Computed values

Al1 N6 Sc2 Y3 (space group Cm), P_N (next to 2 Al and 4 Y), 4.17% P-doped / r²SCAN / calculated largest gap near EF: 0.774 eV / calculated gap between the highest occupied and lowest unoccupied levels: 0.774 eV
hexagonal La₂O₃(10-11) surface (space group P-3m1), slab thickness = 8.9 Å / DFT-LDA / calculated direct gap Eg,dir: 1.457 eV; vs lab value: La2O3 (C-form, Ia-3): optical gap = 5.6 eV (film, onset of strong absorption, UV absorption edge)
Cl5 Cs2 Ni1(100) surface (space group I4mm), slab thickness = 10.8 Å / HSE / calculated electronic band gap: 1.75 eV
Ge1 Ir1 Ta1(110) surface (space group F-43m), slab thickness = 10.5 Å / r²SCAN+D3(BJ) / vacuum work function: 4.45 eV
Mg5 Zn1 (space group R32), Al_Zn, 1 in every 8 substituted / SCAN+rVV10 (remark: doubtful: it includes the strain energy of another functional's geometry) / substitutional energy: 0.22 eV
scheelite-type CaMoO₄, Hf_Ca, 1 in every 4 substituted / DD-PBE0 (remark: doubtful: the result may have an error that comes from the set-up or the analysis) / largest atomic spin magnetic moment: 0.521 μ_B
Co1 Ge1 Te1(001) surface (space group Pbca), slab thickness = 11.0 Å / GGA-PBEsol / ionization energy: 4.87 eV
Ag1 Ca3 In2 (space group P4/mmm) / r²SCAN (remark: doubtful) / electronic density of states near the Fermi level (within about 0.2 eV): 0.481 states/eV per atom
As1 S1 U1 (space group I4/mmm) / PBEsol+SOC (remark: doubtful) / magnetic moment per atom: 0.49 μB per atom; vs lab value: As1 S1 U1 (P4/nmm): saturation moment per atom = 0.39 μB (4.2 K, spontaneous moment from easy-axis magnetisation)
Ag1 O3 Ru1 (space group Pmmm), neutral Va_O (4-fold site), 30-atom supercell, referenced to the pure elements / HSE (remark: doubtful: it includes the strain energy of another functional's geometry) / formation energy E_f: 2.23 eV
hexagonal ZnTiO₃(10-11) surface, slab thickness = 8.4 Å / GGA-PBEsol / calculated electronic band gap: 2.75 eV; vs lab value: bulk ZnTiO3 (R-3): band gap = 3.1 eV
Co3 Ni2(11-20) surface (space group R-3m), slab thickness = 3.7 Å / r²SCAN / electronic density of states near the Fermi level (within about 0.2 eV): 0.915 states/eV per atom / spin polarisation near the Fermi level: -63.42 % / largest atomic spin magnetic moment: 2.134 μ_B